- As2S2Se [R-3m]: DFT-LDA (remark: doubtful: the gap is so narrow that the bands may be inverted) electron effective mass 0.14 electron masses
- Mn2FeCo [Amm2, no. 38], -1% biaxial strain parallel to (001): r²SCAN lattice constant a 3.804 Å, lattice constant b 2.398 Å, lattice constant c 17.63 Å, density 9.279 g/cm³, mean distance to the nearest neighbour 2.334 Å, shortest distance from Co to its first shell of neighbours 2.330 Å
- C3H3BrN2O3 [P21/m, no. 11]: rVV10 volume 11.7 Å³ per atom
- BaMnNiAs2 [I-4m2], spins parallel: r²SCAN density of states within about 0.4 eV of the Fermi level 0.497 states/eV per atom, spin polarisation near the Fermi level 67.50 %, largest spin moment on one atom 3.568 μB
- RuMo3 [P21/m, no. 11]: r²SCAN mean distance from the Ru site to its 12 nearest neighbours 2.748 Å
- Pb4H6Cl10Si4 [P-1, no. 2]: HSE06+D3 lattice constant a 6.983 Å, lattice constant b 9.768 Å, lattice constant c 10.12 Å, density 3.237 g/cm³, mean distance to the nearest neighbour 1.927 Å, shortest distance from Pb to its first shell of neighbours 1.756 Å
- CaMgTeSO8 [P3m1]: DFT-LDA computed smallest direct gap 2.602 eV
- ZrSnSSe3 [Cm, no. 8], +0.8% biaxial strain parallel to (100): r²SCAN+D3(BJ) lattice constant a 13.87 Å, lattice constant b 3.792 Å, lattice constant c 6.647 Å, density 5.153 g/cm³, mean distance to the nearest neighbour 2.624 Å, shortest distance from Sn to its first shell of neighbours 2.627 Å
- Ba2BiTaO6 [R-3]: revTPSS median energy of the optical transitions 6.473 eV
- UCuAs2 [P4/nmm, no. 129], +0.5% biaxial strain parallel to (001): r²SCAN (remark: doubtful: differences from other cells or methods may come from unequal k-meshes, smearings or other settings) largest spin moment on one atom 2.245 μB
- Co [P4132, no. 213], -2.4% biaxial strain parallel to (001): HISS computed band gap 0.00 eV; vs lab value: unstrained Co (P63/mmc): band gap 0 eV (a metal, no gap)
- BaNiTe2O8 [R-3, no. 148]: HSE computed band gap 2.98 eV
- W2RuCo2Si4 [P3m1, no. 156]: OFR2 volume 14.3 Å³ per atom
- SiO2 [Ama2, no. 40], pressure: 12 GPa: HSE computed smallest direct gap 8.477 eV; vs lab value: SiO2 (P42/mnm) at ambient pressure: optical gap 8.75 eV (single crystal, 290 K, optical absorption threshold)
- PtP [R-3m]: rev-vdW-DF2 density of states within about 0.2 eV of the Fermi level 0.562 states/eV per atom, mean Fermi velocity 5.876 10⁵ m/s
- Hf5Zn2Al [I4/mmm, no. 139]: r²SCAN+SOC (remark: doubtful: it includes the strain energy of another functional's geometry) formation energy -0.22 eV per atom
- Ag2SnCl6 [R-3, no. 148], -2% biaxial strain parallel to (0001): HSE06+D3(BJ) computed smallest direct gap 3.300 eV
- C4H4TlI3N2 [P-1], +1.5% uniaxial strain along [010]: DFT-LDA (remark: doubtful) electron effective mass 2.24 electron masses
- Sr2NiF6 [P-3m1, no. 164]: GGA-PBEsol formation energy -3.12 eV per atom
- Na2SeCl2Br4 [I4/m]: r²SCAN0 volume 27.7 Å³ per atom
- PtRhNiAl3 [Cmmm, no. 65]: HSE (remark: doubtful: it includes the strain energy of another functional's geometry) energy relative to the I4/mmm order 5.983 meV/atom
- ScCoC [P42/mmc, no. 131], magnetic moments reversed on every other (001) plane: r²SCAN-L density of states within about 0.4 eV of the Fermi level 0.645 states/eV per atom
- Ti3MoAl2 [P-3m1, no. 164]: vdW-DF-C09 (remark: doubtful: it includes the strain energy of another functional's geometry) formation energy -0.39 eV per atom
- AlBN2 [P-4m2, no. 115], +1.5% biaxial strain parallel to (110): GGA-PBEsol hole mass (harmonic mean over directions) 0.838 m_e, energy relative to the unstrained cell 5.121 meV/atom, mean in-plane stress, positive in tension 6.869 GPa
- Rb3ReO4 [Imm2, no. 44], -1.2% uniaxial deformation along [001]: HSE computed band gap 3.11 eV
- ZnNbVO6 [Cm, no. 8], +1% uniaxial deformation along [100]: HSE computed smallest direct gap 4.069 eV, energy relative to the unstrained cell 0.628 meV/atom, uniaxial stress, positive in tension 1.334 GPa
- B19 MoPt, +1% uniaxial deformation along [100]: DFT-LDA density of states within about 0.2 eV of the Fermi level 0.764 states/eV per atom, mean Fermi velocity 3.688 10⁵ m/s
- Re3Pt [Pm-3m, no. 221], lattice fixed to that of Mn3Pt: PBEsol+SOC density of states within about 0.2 eV of the Fermi level 0.722 states/eV per atom
- ordered WVS0.5Te3.5 [P3m1, no. 156], +2% biaxial strain parallel to (0001): DFT-LDA magnetic moment 0.14 μB per atom
- Pb2SnCdTe4 [R-3m, no. 166]: SevenNet-0 (machine-learned potential) shear modulus (Hill average) 16.25 GPa, Young's modulus (Hill average) 42.98 GPa, elastic constant C11 59.56 GPa, elastic constant C12 30.81 GPa, elastic constant C13 31.38 GPa, elastic constant C33 56.78 GPa
- Nb2Co2SiGe [P-4m2]: MACE-MPA-0 (machine-learned potential) bulk modulus 197 GPa
- TaW3S5Se3 [Cm, no. 8], +1% biaxial strain parallel to (100): rev-vdW-DF2 density of states within about 0.4 eV of the Fermi level 0.275 states/eV per atom, energy relative to the unstrained cell 2.808 meV/atom, mean in-plane stress, positive in tension 2.414 GPa